Experimentally, WSi2 (hexagonal, P6222) has a band gap of 0.4 eV (film, resistivity vs temperature).
Task: estimate the HSE06 result for a Ge dopant on a Si site in beta-WSi2 (1 in 18).
Answer: calculated largest gap near EF 0.444 eV and calculated energy separation between the highest filled and lowest empty states 0.444 eV

Q: What does HSE06 give for In3Al4AsSb6 (R3m)?
A: The calculated largest gap near EF is 0.408 eV and the calculated energy separation between the highest filled and lowest empty states is 0.408 eV.

Task: estimate the DSH result for Ga substituting for Tl (site 1 of 2) in FrTlCl3 (R-3) (1 in 6).
Answer: calculated largest gap near EF 2.597 eV and calculated energy separation between the highest filled and lowest empty states 2.597 eV

Task: estimate the SG4 result for a neutral Te monovacancy in TeOSe (P2_1/m) (24-atom cell).
Answer: calculated largest gap near EF 0.782 eV and calculated energy separation between the highest filled and lowest empty states 0.782 eV

In experiments on undoped TlSbSe2 (monoclinic, P21), the band gap is 0.82 eV (single crystal).
Q: What does LDA give for a neutral Sb-on-Se antisite (site 1 of 4) in TlSbSe2 (P1) (32-atom cell)?
A: The calculated largest gap near EF is 0.206 eV and the calculated energy separation between the highest filled and lowest empty states is 0.000 eV.

In the lab, undoped Cd4GeSe6 (Cc) shows a band gap of 1.77 eV (single crystal, direct, photocurrent quantum yield spectra).
Q: What does HSE06 give for a Ga dopant on a Cd site (site 2 of 4) in Cd4GeSe6 (Cc) (1 in 16)?
A: The calculated largest gap near EF is 1.342 eV and the calculated energy separation between the highest filled and lowest empty states is 0.000 eV.

Task: estimate the MS0 result for a neutral S vacancy (site 3 of 6) in Hf5S6Se2Te2 (Cm) (30-atom cell).
Answer: calculated largest gap near EF 0.358 eV and calculated energy separation between the highest filled and lowest empty states 0.000 eV

Q: What does DD-r2SCANH give for a neutral Zn-on-Te antisite in BeZn2Se2Te (P3m1) (24-atom cell)?
A: The calculated largest gap near EF is 1.893 eV.

Experiment gives Mg2GeO4 (spinel, Fd-3m) an optical gap of 5.1 eV (film, spectroscopic ellipsometry).
Task: estimate the r2SCAN+D3(BJ) result for a Ti dopant on a Ge site in Mg2GeO4 (Imma) (1 in 4).
Answer: calculated largest gap near EF 3.274 eV and calculated energy separation between the highest filled and lowest empty states 3.274 eV

Task: estimate the DD-PBE0 result for a Te dopant on a P site in MgP2H10O10 (P-1) (1 in 4) (remark: doubtful).
Answer: calculated largest gap near EF 4.569 eV

Task: estimate the DD-r2SCANH result for Ruddlesden-Popper Ba2SnO4.
Answer: calculated largest gap near EF 5.543 eV and calculated energy separation between the highest filled and lowest empty states 5.543 eV

Q: What does r²SCAN give for a Sr dopant on a K site in KAuS3 (C2/c) (1 in 6) (remark: doubtful: a missing or small moment may come from starting with too little spin, or none)?
A: The calculated largest gap near EF is 1.152 eV and the calculated energy separation between the highest filled and lowest empty states is 0.000 eV.

Q: What does r2SCAN+D3(BJ)-ATM give for a S dopant on a Br site in Ba2CN2Br2 (C2/m) (1 in 8)?
A: The calculated largest gap near EF is 3.935 eV and the calculated energy separation between the highest filled and lowest empty states is 0.339 eV.

Task: estimate the HSE06 result for a neutral S vacancy (site 3 of 4) in Cd4ZnS4Se (Cm) (30-atom cell).
Answer: calculated largest gap near EF 1.937 eV and calculated energy separation between the highest filled and lowest empty states 1.937 eV

Measurements on undoped Sr2TiO4 (I4/mmm) find a band gap of 3.5 eV (powder, UV-Vis against BaSO4).
Task: estimate the r2SCANh result for a Ru dopant on a Ti site in layered perovskite Sr2TiO4 (1 in 5) (remark: doubtful).
Answer: calculated largest gap near EF 1.556 eV

Task: estimate the HSE06 result for AgGa3As2Se2 (P-4m2).
Answer: calculated largest gap near EF 0.978 eV and calculated energy separation between the highest filled and lowest empty states 0.978 eV